When KGaSe2 [I-4m2] is calculated with HSE06+D3, the calculated bandgap is 2.1 eV.
We ran DFT (r2SCAN) on BiO2 [#194] (remark: without spin-orbit coupling) and found that its calculated bandgap is 0.0 eV. In experiments on BiO2 (C2/c), the band gap is 2.0 eV (powder).
When scheelite-type LiScF4 is calculated with hybrid DFT (HSE06), the calculated bandgap is 8.8 eV.
We ran HSE06+D3 on beta-BeI2 and found that its calculated bandgap is 4.7 eV.
We ran hybrid DFT (HSE06) on Tb4FeCr3O12 [#10] (remark: 4f levels left out) and found that its calculated bandgap is 2.9 eV.
We ran r²SCAN0 on SrSc4Si5O17 [#11] and found that its calculated bandgap is 7.7 eV.
We ran hybrid DFT (HSE06) on K4(O2)Cl2 [#139] and found that its calculated bandgap is 3.1 eV.
When La2BeGeO6 [#225] is calculated with hybrid DFT (HSE06), the calculated bandgap is 5.0 eV.
We ran hybrid DFT (HSE06) on CdZnSb2 [P21/c] and found that its calculated bandgap is 0.5 eV.
We ran hybrid DFT (HSE06) on TlCuS [#129] and found that its calculated bandgap is 0.8 eV.
When 2H-MoSe2 [#194] is calculated with G0W0 with spin-orbit coupling, the calculated bandgap is 1.3 eV. As measured, it has a band gap of 1.16 eV (2H, single crystal, 300 K, FTIR transmission).
We ran DD-RSH-CAM with spin-orbit coupling on ThOSe [P4/nmm] and found that its calculated bandgap is 1.5 eV. Experimentally, ThOSe (P4/nmm) has a band gap of 1.65 eV (single crystal, single-crystal optical absorption).
We ran r²SCAN+U on VO(OH) [#7] and found that its calculated bandgap is 1.0 eV.
We ran an optimally tuned hybrid with spin-orbit coupling on IrP2 [Fdd2] and found that its calculated bandgap is 0.9 eV. Experiment gives IrP2 (arsenopyrite, P21/c) an optical gap of 1.1 eV (single crystal, 295 K, contains 0.24 wt% Sn and 0.006 wt% Cu, optical absorption).
We ran DD-r²SCANH with spin-orbit coupling on ZnAl2SiN4 [#4] and found that its calculated bandgap is 5.8 eV.
We ran DFT (r2SCAN) on RbBaBiInO6 [#216] and found that its calculated bandgap is 0.0 eV.